A neutral Ta interstitial in YLuTa2O8 (C2) (24-atom cell) was studied in PBE0@PBE, where its computed widest gap near the Fermi level equals 3.453 eV, its computed gap between filled and empty levels equals 1.839 eV, its net spin moment of the cell equals 1 μB and its largest spin moment on one atom equals 0.331 μB.
Al2PAs (R3m, #160) was studied in rSCAN, where its computed widest gap near the Fermi level equals 1.705 eV and its computed gap between filled and empty levels equals 1.705 eV.
Within DFT-HSE06, a Sb-for-Si substitution (site 2 of 2) in HfZrSi2O8 (I-4m2, #119) (25% Sb) (remark: doubtful: a missing or small moment may come from starting with too little spin, or none) is found to have a computed widest gap near the Fermi level of 2.451 eV, a computed gap between filled and empty levels of 0.000 eV, a net spin moment of the cell of 0.000 μB and a largest spin moment on one atom of 0.000 μB.
Neutral antisite Al on the In sublattice (site 1 of 2) in In2AlN3 (P3m1, #156) (24-atom cell) was studied in DFT-r2SCAN, where its computed widest gap near the Fermi level equals 0.867 eV and its computed gap between filled and empty levels equals 0.867 eV.
Within DFT-PBEsol, ZnS (I-4m2, #119) (under -1% of biaxial strain in the (001) plane) is found to have a computed widest gap near the Fermi level of 2.094 eV and a computed gap between filled and empty levels of 2.094 eV. In the lab, unstrained ZnS (phase not stated) shows a band gap of 3.54 eV (298 K).
Within DFT (LDA), Bi substituting for Se in WMoS3Se (P3m1) (1 in 4) is found to have a computed widest gap near the Fermi level of 0.567 eV and a computed gap between filled and empty levels of 0.000 eV.
Within PBE0, neutral antisite C on the Si sublattice (site 2 of 3) in 6H-SiC (48-atom cell) is found to have a computed widest gap near the Fermi level of 3.517 eV and a computed gap between filled and empty levels of 3.517 eV. In experiments on undoped SiC (6H, P63mc), the band gap is 2.86 eV (298 K, indirect).
A neutral O vacancy (4-fold site) in HfZr2SiO8 (I-4) (24-atom cell) was studied in PBE0@PBE, where its computed widest gap near the Fermi level equals 4.112 eV and its computed gap between filled and empty levels equals 4.112 eV.
Within PBE0, NaYS2 (R-3m, #166) is found to have a computed widest gap near the Fermi level of 3.950 eV and a computed gap between filled and empty levels of 3.950 eV. Experimentally, NaYS2 (R-3m) has a band gap of 4.01 eV (doped, band edge in photoluminescence excitation).
Within DFT (LDA), Hf3S5Se (P3m1, #156) is found to have a computed widest gap near the Fermi level of 0.349 eV and a computed gap between filled and empty levels of 0.349 eV. Experimentally, Hf3S5Se (alloy, P-3m1) has a band gap of 1.73 eV (300 K, optical absorption edge).
ScInN2 (P4/mmm, #123) was studied in DFT-PBEsol, where its computed widest gap near the Fermi level equals 0.288 eV and its computed gap between filled and empty levels equals 0.288 eV.
Within HSE06@PBE, neutral antisite Ga on the Al sublattice (site 5 of 5) in Ga3Al5As8 (P3m1, #156) (48-atom cell) is found to have a computed widest gap near the Fermi level of 1.511 eV and a computed gap between filled and empty levels of 1.511 eV.
A neutral vacancy on the K sublattice (10-fold site) in K4CdP2 (R-3m, #166) (28-atom cell) was studied in PBE0 (remark: doubtful), where its computed widest gap near the Fermi level equals 1.175 eV.
Within B3LYP, a Se-for-S substitution in LaCuOS (P4/nmm, #129) (1 in 8) is found to have a computed widest gap near the Fermi level of 3.334 eV and a computed gap between filled and empty levels of 3.334 eV. Experimentally, undoped LaCuOS (P4/nmm) has a band gap of 3.1 eV.
Within HSE03, a neutral Sc vacancy (site 2 of 2) in Sc4YN5 (C2/m) (50-atom cell) (remark: doubtful: the moment doesn't fit the electron count, so bands are partly filled on this k-mesh) is found to have a computed widest gap near the Fermi level of 0.840 eV, a computed gap between filled and empty levels of 0.000 eV, a net spin moment of the cell of 2.165 μB and a largest spin moment on one atom of 0.579 μB.
ScAlO3 (R32, #155) was studied in DFT (LDA), where its computed widest gap near the Fermi level equals 4.242 eV and its computed gap between filled and empty levels equals 4.242 eV.
A neutral vacancy on the O sublattice (site 7 of 8) in ZrTi3O8 (Pm, #6) (24-atom cell) was studied in DFT-PBE, where its computed widest gap near the Fermi level equals 2.697 eV and its computed gap between filled and empty levels equals 0.472 eV.
Within DFT-PBEsol, the neutral N self-interstitial in AlBN2 (Pm, #6) (32-atom cell) is found to have a computed widest gap near the Fermi level of 1.522 eV and a computed gap between filled and empty levels of 0.317 eV.
A neutral vacancy on the O sublattice in spinel MgIn2O4 (Fd-3m, #227) (28-atom cell) was studied in DFT-HSE06, where its computed widest gap near the Fermi level equals 1.867 eV and its computed gap between filled and empty levels equals 1.867 eV.
Ga4As3P (P-43m, #215) was studied in HSE06@PBE, where its computed widest gap near the Fermi level equals 1.209 eV and its computed gap between filled and empty levels equals 1.209 eV. In experiments on Ga4As3P (alloy, F-43m), the band gap is 1.72 eV (film, photoluminescence).
Ca3GeS (Pnma, #62) was studied in DFT-r2SCAN, where its computed widest gap near the Fermi level equals 0.927 eV and its computed gap between filled and empty levels equals 0.927 eV.
Within DFT-HSE06, a neutral vacancy on the Pb sublattice (site 2 of 3) in Pb3Sn2S3Se2 (Cm, #8) (30-atom cell) (remark: doubtful: the step to a band edge, which was taken from another method's bands, may not hold here) is found to have a computed widest gap near the Fermi level of 0.427 eV and a computed gap between filled and empty levels of 0.000 eV.
MnS (R-3m) was studied in DFT-PBEsol, where its computed widest gap near the Fermi level equals 0.388 eV and its computed gap between filled and empty levels equals 0.388 eV.
A neutral vacancy on the P sublattice (site 2 of 5) in GaAl4P5 (Cm, #8) (30-atom cell) was studied in PBE0, where its computed widest gap near the Fermi level equals 1.052 eV, its computed gap between filled and empty levels equals 0.000 eV and its largest spin moment on one atom equals 0.151 μB.
Within DFT-r2SCAN, neutral antisite Be on the P sublattice (site 3 of 3) in Li3AgBe4P4 (I4mm, #107) (24-atom cell) is found to have a computed widest gap near the Fermi level of 0.241 eV and a computed gap between filled and empty levels of 0.000 eV.
Within HSE06@PBE, a neutral vacancy on the O sublattice (site 4 of 4) in MgZn2O3 (Pmm2, #25) (24-atom cell) is found to have a computed widest gap near the Fermi level of 2.011 eV and a computed gap between filled and empty levels of 2.011 eV. Experimentally, MgZn2O3 (alloy, P63mc) has a band gap of 3.99 eV (film, optical transmission).
A neutral vacancy on the P sublattice in a sheet of AsPTe3 (30-atom cell) was studied in DFT-r2SCAN, where its computed widest gap near the Fermi level equals 0.513 eV and its computed gap between filled and empty levels equals 0.000 eV.
The neutral Ge self-interstitial in alpha-quartz GeO2 (27-atom cell) was studied in HSE06@PBE, where its computed widest gap near the Fermi level equals 2.693 eV and its computed gap between filled and empty levels equals 2.693 eV. Measurements on undoped GeO2 (hexagonal, quartz type, P3121) find a band gap of 6.6 eV.
Within PBE0@PBE, GaAlO3 (R3c, #161) is found to have a computed widest gap near the Fermi level of 6.062 eV and a computed gap between filled and empty levels of 6.062 eV. Measurements on GaAlO3 (alloy, R-3c) find a band gap of 6.45 eV (film, XPS energy-loss onset).
Within DFT-PBEsol, a neutral O vacancy (next to 3 Sc) in Y2ScAlO6 (P-6m2) (30-atom cell) is found to have a computed widest gap near the Fermi level of 1.608 eV and a computed gap between filled and empty levels of 0.711 eV.
Within HSE06@PBE, a neutral vacancy on the Se sublattice (next to 4 Zn) in CdZn5S4Se2 (P3m1, #156) (36-atom cell) is found to have a computed widest gap near the Fermi level of 1.870 eV and a computed gap between filled and empty levels of 1.870 eV.
Within PBE0@PBE, a neutral Se vacancy (site 4 of 4) in MgZnSSe (P3m1) (48-atom cell) is found to have a computed widest gap near the Fermi level of 2.991 eV and a computed gap between filled and empty levels of 2.991 eV.